Computed values

optB86b-vdW run on Zr2TiPd2In3 (space group Amm2) finished: net spin moment = 0.04 Bohr magnetons per atom
DFT-HSE06 run on MgZn₃Te₃Se (space group Amm2) finished: average volume per atom = 28.6 A^3/atom
DFT-r2SCAN run on Y₄FeRuNi₂ (space group I4/mmm), -1.5% biaxial strain parallel to (110) finished: D(E) averaged from about 0.2 eV below to about 0.2 eV above E_F = 0.385 states/eV per atom, ΔE vs. the undeformed cell = 5.517 meV per atom, ⟨σ_∥⟩ (tension positive) = -3.176 GPa
DFT-PBEsol run on Ba₂OsBiO₆ (space group R3̄), under 1.5 GPa (remark: not the ground state) finished: average volume per atom = 15.0 A^3/atom
DFT (LDA) run on Hf₂V₂CN₂ (space group Imm2) finished: E_form = -1.36 eV/atom
DFT-HSE06 run on Zr2GeN (space group P63/mmc) finished: lowest optical phonon frequency at Γ (imaginary shown as negative) = 86.18 cm⁻¹
DFT-PBEsol run on LiCd₂InTe₄ (space group I4̄2m) (remark: doubtful) finished: average high-frequency dielectric constant = 8.015, directionally averaged long-wavelength refractive index = 2.831
rVV10 run on C₂F₄S₂ (space group P2₁/c) (remark: doubtful) finished: a = 5.531 Å, b = 5.029 Å, lattice constant c = 8.721 Å
DFT-PBEsol run on NbTaSi2C4 (space group P3m1) finished: D(E) averaged from about 0.2 eV below to about 0.2 eV above E_F = 0.377 states/eV per atom
DFT-PBEsol run on CdZnS₂ (space group P3m1) finished: average volume per atom = 21.9 A^3/atom
MACE-MPA-0 (machine-learned potential) run on NiZn₃ (space group I4/mmm) finished: average volume per atom = 13.1 A^3/atom
SevenNet-0+D3(BJ) (machine-learned potential) run on SnAs₂O₆F₂ (space group P3̄m1) finished: average volume per atom = 15.1 A^3/atom
optPBE-vdW run on TiTeSe₂S₂ (space group P1̄) finished: average volume per atom = 24.8 A^3/atom
HSE12 run on SrCa₂O₃ (space group P3̄m1) finished: calculated bandgap = 5.49 eV
vdW-DF-cx run on V5Al (space group Cmmm), on the lattice of Nb5Al finished: D(E) averaged from about 0.2 eV below to about 0.2 eV above E_F = 1.402 states/eV per atom
PET-MAD-S 1.6 (machine-learned potential) run on BaInGa₃ (space group I4̄m2), +1% biaxial strain parallel to (001) finished: ΔE vs. the undeformed cell = 1.263 meV per atom, ⟨σ_∥⟩ (tension positive) = 0.829 GPa
RPA@r²SCAN run on NaLiSe (space group F4̄3m) finished: E_form = -1.32 eV/atom
DFT-r2SCAN run on calcite-type zinc(II) carbonate, -2% biaxial strain parallel to (112̄0) finished: a = 4.600 Å, lattice constant c = 14.66 Å, ρ_calc = 4.570 g/cm3, mean distance to the closest neighbouring atom = 1.437 Å, shortest C–neighbor distance in the first coordination shell = 1.283 Å, longest center-to-vertex distance in the C coordination polyhedron = 1.283 Å; vs experimental value: unstrained ZnCO3 (smithsonite, R-3c): a = 4.653 Å, density = 4.434 g/cm³ (from X-ray cell)
DFT-PBEsol run on Sc2Se2O6ClF (space group Pm) (remark: without LO-TO splitting) finished: top zone-centre optical mode = 855 cm⁻¹
rVV10 run on H2InI2Br3 (space group P1) finished: compression modulus = 9 GPa
PET-OMat-S (machine-learned potential) run on K₂ThSb₂ (space group P3̄m1) finished: C44 = 13.37 GPa, Poisson's ratio ν_H in the Hill approximation = 0.225, longitudinal sound velocity v_l (polycrystalline) = 2.605 km/s, transverse wave speed c_T in a polycrystalline solid = 1.553 km/s, elastic Debye temperature θ_D = 151.0 K
GFN1-xTB (tight binding) run on NbTiSSe₃ (space group P3m1) (remark: doubtful: it relaxed to a cell whose proportions differ from the given one's by over 8%) finished: lowest optical phonon frequency at Γ (imaginary shown as negative) = -38.27 cm⁻¹
DFT-PBEsol run on SrZrSO₆ (space group P312) (remark: doubtful) finished: hole effective mass (harmonic mean over directions) = 3.408 mₑ
mBEEF run on InCu₃ (space group P6̄m2) (remark: doubtful) finished: D(E) averaged from about 0.2 eV below to about 0.2 eV above E_F = 0.242 states/eV per atom
DFT-PBEsol run on YRu₂P₂ (space group I4/mmm) finished: D(E) averaged from about 0.2 eV below to about 0.2 eV above E_F = 0.376 states/eV per atom
DFT-r2SCAN run on beta-cadmium diphosphide finished: a = 5.316 Å, lattice constant c = 19.85 Å, ρ_calc = 4.129 g/cm3, mean distance to the closest neighbouring atom = 2.298 Å; vs experimental value: a = 5.29, c = 19.74 Å (tetragonal, ZnP2 type); CdP2 (tetragonal): density = 4.19 g/cm³
r²SCAN+SOC run on NbZrCN (space group R3m) finished: D(E) averaged from about 0.2 eV below to about 0.2 eV above E_F = 0.328 states/eV per atom
GW (G0W0@PBE) run on zinc carbodiimide (ZnCN₂) (space group C2/m) finished: calculated bandgap = 3.68 eV; vs experimental value: ZnCN2 (I-42d): band gap = 4.32 eV (indirect gap)
OFR2 run on TaNbAsBi (space group Pc) finished: average volume per atom = 19.9 A^3/atom
PET-OMat-S (machine-learned potential) run on ZrTiW₄Mo₆ (space group C2/m), fixed ZrTiV₄Mo₆ cell finished: lowest optical phonon frequency at Γ (imaginary shown as negative) = 129.0 cm⁻¹
DFT-HSE06 run on LaBiAl2O6 (space group R3) finished: calculated minimum vertical band gap = 4.732 eV
PET-MAD-S 1.6+D3(BJ) (machine-learned potential) run on LiTiPdAl (space group F4̄3m) finished: compression modulus = 119 GPa